At the r²SCAN level, ZnRh [#12] shows a volume of 14 Å³/atom. According to r²SCAN, NpCu2Sr2S5 [#12] has a volume of 22 Å³/atom. At the r²SCAN level, ZrMg2S4 [#91] shows a volume of 22 Å³/atom. At the r²SCAN level, Zr2Ge [#189] shows a volume of 20 Å³/atom. According to r²SCAN, In2Pt9Mg [#123] has a volume of 16 Å³/atom. At the r²SCAN level, RuHf2Si2 [#71] shows a volume of 16 Å³/atom. At the r²SCAN+rVV10 level, CsBCl3 [#58] shows a volume of 27 Å³/atom. At the r²SCAN level, Al9Ti2Y3 [#71] shows a volume of 20 Å³/atom. According to r²SCAN+rVV10, AgIO3 (silver(I) iodate) [#61] has a volume of 15 Å³/atom. Experiment gives AgIO3 (Pca21) a volume of 15.94 Å³/atom (diffraction). According to r²SCAN+rVV10, BiDy3Tl4S8 [#166] has a volume of 26 Å³/atom. At the r²SCAN level, Y2InGa9 [P4/mmm] shows a volume of 20 Å³/atom. According to r²SCAN, Sn3VNb12 [#47] has a volume of 18 Å³/atom. According to r²SCAN, ZnLiK2F6 [#225] has a volume of 13 Å³/atom. At the r²SCAN+rVV10 level, C5H11Cl2NO2PtS [#1] shows a volume of 11 Å³/atom. Measurements on it find a volume of 11.08 Å³/atom (130 K, diffraction). According to r²SCAN, Rh2CoSr2 [#71] has a volume of 22 Å³/atom. At the r²SCAN level, RhVO4 (rhodium orthovanadate) [#63] shows a volume of 12 Å³/atom. According to r²SCAN, BaPa2N4 [Fd-3m] has a volume of 19 Å³/atom. According to r²SCAN, CaAgZn [C2/m] has a volume of 22 Å³/atom. According to r²SCAN+U, Fe2CuH2As2O10 [#2] has a volume of 11 Å³/atom. According to r²SCAN, Fe8W3Nb [#156] has a volume of 13 Å³/atom. At the r²SCAN+U level, PuMg2Rb3Cl9 [#164] shows a volume of 28 Å³/atom. According to r²SCAN, GaAg7Sr2 [#115] has a volume of 23 Å³/atom. At the r²SCAN+rVV10 level, Pu2ScCs3Te6 [#12] shows a volume of 39 Å³/atom. According to r²SCAN, Zr5Ge2As [#140] has a volume of 20 Å³/atom. According to r²SCAN, VRu3Si2 [P4/mmm] has a volume of 13 Å³/atom. According to r²SCAN+rVV10, CsThS2F [P21/m] has a volume of 31 Å³/atom. At the r²SCAN+rVV10 level, MnCrTe3 [R-3] shows a volume of 26 Å³/atom. According to r²SCAN+rVV10, FrNaTe [P4/nmm] has a volume of 41 Å³/atom. At the r²SCAN+rVV10 level, PdY8S3 [#186] shows a volume of 27 Å³/atom. According to r²SCAN, Sc2Fe2In [C2/m] has a volume of 18 Å³/atom. At the r²SCAN level, Cu2Rh5SiB2 [#127] shows a volume of 12 Å³/atom. According to r²SCAN, Ca5Sr [#8] has a volume of 45 Å³/atom.